Calculated properties

Compound, Space group, Method, Remark, Result, experiment
tetragonal Re2Ba3O7, I4/mmm, r²SCAN+rVV10, -, average volume per atom 14 Å³/atom, -
Hf3NiCu2Ga3, P-62m, r2SCAN, -, average volume per atom 16 Å³/atom, -
monoclinic cobalt metavanadate, -, PBEsol+DMFT at 600 K, -, proportion of states on the magnetic ions at that gap's poorer edge 4 %, -
monoclinic Sr2MnO4H, P21, r²SCAN+U+rVV10, -, largest atom-resolved magnetic moment 3.15 μB; volume magnetization μ0M 0.00 T; energy by which FM order is favored over the best competing order -6 meV per magnetic atom, -
orthorhombic Al7Pt4Y3, Immm, r2SCAN, -, total magnetic moment per atom 0.0 μ_B/atom, -
triclinic Cr2YLu5O12, P1, r²SCAN+U, the magnetic order is undecided, largest atom-resolved magnetic moment 2.50 μB; volume magnetization μ0M 0.27 T; energy by which FM order is favored over the best competing order 0.0 meV per magnetic atom, -
K2ZnO2, Ibam, HSE06, -, theoretical smallest direct gap 3.81 eV, -
orthorhombic AuCs2Cl4, Cmmm, r²SCAN+rVV10, -, formation enthalpy -1.6 eV per atom, -
tetragonal Fe4MnTiSi2, I41/amd, PBE, -, crystal density 7.09 g/cm³; energy above the convex hull of competing phases 10 meV per atom; cohesive energy (E_coh) 5.25 eV per atom; electronic DOS g(EF) 0.85 per eV per atom, -
orthorhombic NiN2H6Br2, Imm2, r²SCAN+rVV10, -, crystal density 2.86 g/cm³; cohesive energy (E_coh) 3.38 eV per atom, -
scheelite-type BaWO4, I41/a, HSE06, -, theoretical energy gap 6.3 eV, -
Pd2TeS6, P-1, HSE06+D3, -, average volume per atom 20 Å³/atom, -
cubic Pd3MnS4, P-43n, r2SCAN, -, formation enthalpy -0.6 eV per atom, -
orthorhombic SnCaF6, Cmcm, HSE06, -, theoretical energy gap 8.0 eV, -
orthorhombic Fe2KCsS4, Cmc21, r2SCAN, -, total magnetic moment per atom 0.0 μ_B/atom, -
tetragonal VYNaO4, P-421m, r²SCAN+U, -, total magnetic moment per atom 0.0 μ_B/atom, -
monoclinic potassium tetrafluoromanganate(III) (KMnF4), C2/c, r2SCAN, the magnetic order is undecided, largest atom-resolved magnetic moment 3.24 μB; volume magnetization μ0M 0.52 T; energy by which FM order is favored over the best competing order 0.0 meV per magnetic atom, "KMnF4 (P21/c): ordered moment = 2.83 μB (for Mn, 1.5 K, neutron powder diffraction)"
tetragonal LuCsO2, I-42d, r²SCANh, -, total magnetic moment per atom 0.0 μ_B/atom, -
tetragonal ThAsS, P4/nmm, PBE, -, theoretical energy gap 0.0 eV, -
monoclinic Cu3LiO4, C2/m, r²SCAN+rVV10, -, shear modulus μ 44 GPa; elastic modulus (E) 116 GPa, -
tetragonal Ag2KF6, P4/m, r2SCAN, -, largest atom-resolved magnetic moment 0.23 μB; volume magnetization μ0M 0.00 T; absolute spin polarisation at the Fermi level 12 %, -
CsMn4As3, P4/mmm, r2SCAN, -, total magnetic moment per atom 0.0 μ_B/atom, -
monoclinic EuB3O6, C2/c, r2SCAN, -, theoretical smallest direct gap 0.05 eV, -
epsilon-titanium monoxide, -, PBE, -, K0 215 GPa, -
cubic W2Ta, Fd-3m, PBE, -, total magnetic moment per atom 0.0 μ_B/atom, -
hexagonal ZnMgY, P-62m, r2SCAN, -, total magnetic moment per atom 0.0 μ_B/atom, -
monoclinic ScK2RbF6, P21/c, r2SCAN, -, theoretical energy gap 7.4 eV, -
hexagonal LaLiAs, P63/mmc, PBE, -, formation enthalpy -1.0 eV per atom, -
rhombohedral SnInBr3, R3c, r²SCAN+rVV10, -, crystal density 4.65 g/cm³; energy above the convex hull of competing phases 48 meV per atom; cohesive energy (E_coh) 2.87 eV per atom, -
trigonal Mg4Li4Ge3, P-3m1, r2SCAN, -, K0 48 GPa, -
orthorhombic ZnBiO2I, Amm2, r²SCAN+rVV10, -, formation enthalpy -1.2 eV per atom, -
Zr4CoAl2, Cmmm, r2SCAN, -, crystal density 6.01 g/cm³; energy above the convex hull of competing phases 99 meV per atom; cohesive energy (E_coh) 5.29 eV per atom; electronic DOS g(EF) 0.83 per eV per atom, -